## MoPtTe$_{4}$ (molybdenum platinum telluride) (space group P-3m1, #164)
LDA results
mean atomic volume: 24 Å3/atom

## AlAs$_{2}$B$_{4}$Sb$_{3}$ (space group Imm2, #44)
PET-MAD-S 1.6 (machine-learned potential) results
mean atomic volume: 18 Å3/atom

## TlNaAg$_{2}$Se$_{2}$ (thallium sodium silver selenide) (space group P-3m1, #164)
r2SCAN results
mean atomic volume: 24 Å3/atom

## β-As2Te3 (space group R-3m), +0.8% biaxial strain in the (0001) plane
r2SCAN+rVV10 results
mean atomic volume: 28 Å3/atom
measured: unstrained As2Te3 (C2/m): volume 28.45 Å³/atom (diffraction)

## W (space group Pm-3n), +1% uniaxial strain along [110]
HSE06 results
mean atomic volume: 16 Å3/atom
measured: unstrained W (Pm-3n): volume 16.42 Å³/atom (diffraction)

## Y$_{2}$SnGe (yttrium tin germanide) (space group Pm, #6)
LDA results
mean atomic volume: 24 Å3/atom

## Mg$_{5}$SSe$_{4}$ (space group R3m, #160)
r2SCANh results
mean atomic volume: 25 Å3/atom

## intermetallic TiV$_{5}$W$_{2}$ (space group I4/mmm, #139)
HSE06 results
mean atomic volume: 14 Å3/atom

## CdCl$_{2}$H$_{2}$MgO$_{2}$ (space group P3m1, #156)
r2SCAN+D4 results
mean atomic volume: 14 Å3/atom

## BaCdIn3 (space group I-4m2)
HSE06 results
mean atomic volume: 30 Å3/atom

## intermetallic TaTi$_{2}$Mo$_{5}$ (space group I4/mmm, #139)
PBEsol results
mean atomic volume: 16 Å3/atom

## HgSbO2I (space group P21/m)
PBEsol results
mean atomic volume: 23 Å3/atom

## GaAlTe2 (space group P-6m2)
r2SCAN+D3(BJ) results
mean atomic volume: 31 Å3/atom

## intermetallic MnFe$_{2}$In$_{3}$ (space group Cmmm, #65)
HSE06 results
mean atomic volume: 18 Å3/atom

## Cu4Zr2Se3S3 (space group Cm), -3% biaxial strain in the (001) plane
PBEsol results
mean atomic volume: 19 Å3/atom

## intermetallic HfCoPt$_{2}$ (space group P4/mmm, #123)
HISS results
remark: doubtful
mean atomic volume: 15 Å3/atom

## CoZnSn$_{2}$O$_{6}$ (cobalt zinc tin oxide) (space group R3, #146)
HSE06 results
mean atomic volume: 11 Å3/atom

## Mg2ZrCu4Ge (space group P4/mmm)
SevenNet-0 (machine-learned potential) results
mean atomic volume: 16 Å3/atom

## intermetallic V$_{3}$Pd$_{4}$ (space group P6/mmm, #191)
HSE06 results
mean atomic volume: 14 Å3/atom

## RuO2 (space group P42/mnm), +0.5% uniaxial strain along [100]
r2SCAN results
mean atomic volume: 10 Å3/atom
measured: unstrained RuO2 (P42/mnm): volume 10.46 Å³/atom (diffraction)

## LiBaZnF$_{6}$ (lithium barium zinc fluoride) (space group P312, #149)
mBEEF results
mean atomic volume: 15 Å3/atom

## NbO-type NW, -1% (001) biaxial strain
MACE-MPA-0 (machine-learned potential) results
mean atomic volume: 12 Å3/atom
measured: unstrained NW (P-6m2): volume 10.23 Å³/atom (diffraction)

## sulvanite-type Cu$_{3}$Te$_{4}$V
r2SCAN results
mean atomic volume: 26 Å3/atom

## intermetallic WMo$_{7}$ (space group Cmmm, #65)
r2SCAN results
mean atomic volume: 16 Å3/atom

## BeCd2Zn3Te6 (space group P3m1)
PBEsol results
mean atomic volume: 29 Å3/atom

## intermetallic MgPd$_{5}$ (space group Cmmm, #65), under an applied pressure of 4.5 GPa
LDA results
mean atomic volume: 14 Å3/atom

## Al$_{4}$BSb$_{5}$ (space group I-4, #82)
PBEsol results
mean atomic volume: 27 Å3/atom

## HfZr3Sb2 (space group P1)
MACE-MPA-0 (machine-learned potential) results
mean atomic volume: 22 Å3/atom

## B$_{4}$InN$_{3}$P$_{2}$ (space group Cm, #8)
GFN1-xTB (tight binding) results
mean atomic volume: 10 Å3/atom

## BrF$_{3}$PdRb$_{2}$ (space group Amm2, #38)
GAM results
mean atomic volume: 24 Å3/atom

## MoS$_{3}$SeTi (space group P3m1, #156), uniaxially strained by +0.75% along [11-20]
vdW-DF-cx results
mean atomic volume: 19 Å3/atom

## NbSeSi (space group P4/nmm, #129)
r2SCAN+D3(BJ) results
mean atomic volume: 18 Å3/atom